Calculated properties

PBE0 run on rhombohedral Ag₃AsSe₃ (R3c, #161), ε_biax = +2.25% in the (0001) plane finished: calculated smallest direct gap = 2.270 eV
LDA run on CrO3 (Ama2), -0.75% uniaxial strain along [001] finished: calculated smallest direct gap = 1.879 eV; vs measured: unstrained CrO3 (Ama2): band gap 2.0 eV
AM05 run on beta-TaNO finished: calculated smallest direct gap = 2.110 eV; vs measured: smallest direct gap 2.67 eV (powder, optical)
HSE06@PBE run on orthorhombic CdPb₅S₆ (Cmm2, #35) finished: calculated smallest direct gap = 1.062 eV